ZnTiN2 (P3m1)
functional: hybrid DFT (HSE06)
calculated energy band gap: 2.1 eV

As4 Ru3 Te2 (P2₁/c)
functional: DFT (r2SCAN)
G: 99 GPa
elastic modulus: 241 GPa

P3 Sc1 Zn3 (R3m)
functional: r²SCAN+rVV10
density ρ: 4.40 g/cm3
formation energy ΔE_cp relative to the most competing phases: 13 meV atom⁻¹
cohesion energy: 3.50 eV per atom

Fe1 Ge2 Hf1 Ru4 (I4₁/amd)
functional: r²SCAN+rVV10
formation energy from the elements: -0.5 eV per atom

B2 Co1 Ta2 (P4/mbm)
functional: DFT (PBE)
density ρ: 13.08 g/cm3
formation energy ΔE_cp relative to the most competing phases: 45 meV atom⁻¹
cohesion energy: 7.42 eV per atom
density of states at the Fermi level: 0.41 per eV per atom

Cs4 O7 V2 (C2/m)
functional: hybrid DFT (HSE06)
calculated smallest valence-to-conduction band separation at the same k-point: 5.16 eV

Fe2 Sn1 U2 (P4/mbm)
functional: DFT (r2SCAN)
density ρ: 12.31 g/cm3
formation energy ΔE_cp relative to the most competing phases: 94 meV atom⁻¹
cohesion energy: 4.71 eV per atom

Br4 Ga1 In3 (Cmcm)
functional: r²SCAN+rVV10
volume: 31 Å³ per atom

Tl1 Zr3 (Pm-3m)
functional: DFT (r2SCAN)
net spin moment: 0.0 μ_B/atom

Cs2 In3 Li3 O7 (P31m)
functional: DFT (r2SCAN)
density ρ: 5.84 g/cm3
cohesion energy: 3.96 eV per atom

Fe2 H1 O4 Rb1 (Ama2)
functional: DFT (PBE)
volume: 15 Å³ per atom

ZrSn2O6 (P42/mnm)
functional: r²SCAN+rVV10
net spin moment: 0.0 μ_B/atom

Pd2AgCd3 (P4/mmm)
functional: DFT (r2SCAN)
net spin moment: 0.0 μ_B/atom

Ti2Cr3Si (P63/mmc)
functional: DFT (r2SCAN)
density ρ: 5.86 g/cm3
formation energy ΔE_cp relative to the most competing phases: 140 meV atom⁻¹
cohesion energy: 4.30 eV per atom
density of states at the Fermi level: 0.89 per eV per atom

BaPbO2 (Fdd2)
functional: rev-vdW-DF2
density ρ: 7.86 g/cm3
formation energy ΔE_cp relative to the most competing phases: 39 meV atom⁻¹

B1 C1 Pa1 (I4₁/amd)
functional: DFT (r2SCAN)
volume: 13 Å³ per atom

Mn2 O3 (R-3)
functional: r²SCAN+U
density ρ: 5.11 g/cm3
formation energy ΔE_cp relative to the most competing phases: 22 meV atom⁻¹
experiment: Mn2 O3 (Ia-3): density 4.81 g/cm³ (given as specific gravity)

Ba1 Bi1 I1 O2 (Cmcm)
functional: DFT (r2SCAN)
clamped-ion permittivity ε_∞ computed with the r2SCAN functional: 4.35

Ba1 K1 La1 O5 Ti1 (P4/nmm)
functional: DFT (r2SCAN)
volume: 16 Å³ per atom

Tl2AgSbS4 (Cc)
functional: r²SCAN+rVV10
net spin moment: 0.0 μ_B/atom

Mo1 Si1 Zr1(010) (Pnma)
functional: DFT (r2SCAN)
surface energy σ: 2.6 J/m²

Gd2 S4 Se4 Sr5 (Cmmm)
functional: DFT (PBE)
calculated smallest valence-to-conduction band separation at the same k-point: 1.43 eV

Cs1 Ho1 K2 O8 P2 (P-3m1)
functional: G0W0 from r²SCAN
remark: 4f levels left out
calculated difference between the direct and fundamental G0W0 band gaps without excitonic effects: 0.16 eV

Bi1 Na2 O6 Ru1 (R-3)
functional: DFT (r2SCAN)
density ρ: 5.67 g/cm3
formation energy ΔE_cp relative to the most competing phases: 37 meV atom⁻¹
cohesion energy: 4.10 eV per atom

Ca2 O6 Sb1 Y1 (P2₁/c)
functional: DFT (r2SCAN)
formation energy from the elements: -2.9 eV per atom

Mn5O8 (C2/m)
functional: DFT (r2SCAN)
VB-edge O(p) orbital fraction: 37 %

RbMnFeS3 (C2/m)
functional: DFT (r2SCAN)
formation energy from the elements: -1.0 eV per atom

Pt1 Ti3 (Pm-3m)
functional: DFT (r2SCAN)
density ρ: 8.72 g/cm3
formation energy ΔE_cp relative to the most competing phases: 169 meV atom⁻¹
cohesion energy: 5.46 eV per atom
density of states at the Fermi level: 1.46 per eV per atom

Br2 Fe2 O5 Sr3 (I4/mmm)
functional: r²SCAN+U+rVV10
net spin moment: 0.0 μ_B/atom

Bi2 Cl1 Cu1 S3 (Cm)
functional: vdW-DF3-opt2
calculated energy band gap: 0.5 eV

Ca2 Co1 O6 Os1 (R-3)
functional: r²SCAN+rVV10
max. atomic moment: 2.66 μB
magnetic polarization J: 0.10 T
Fermi-level spin polarization magnitude: 100 %
experiment: Ca2 Co1 O6 Os1 (P21/c): saturation moment per atom 0.177 μB (powder, 5 K, SQUID hysteresis loop to 5 T)

Al1 Br2 Cl1 (P2₁/c)
functional: r²SCAN+D4
formation energy from the elements: -1.4 eV per atom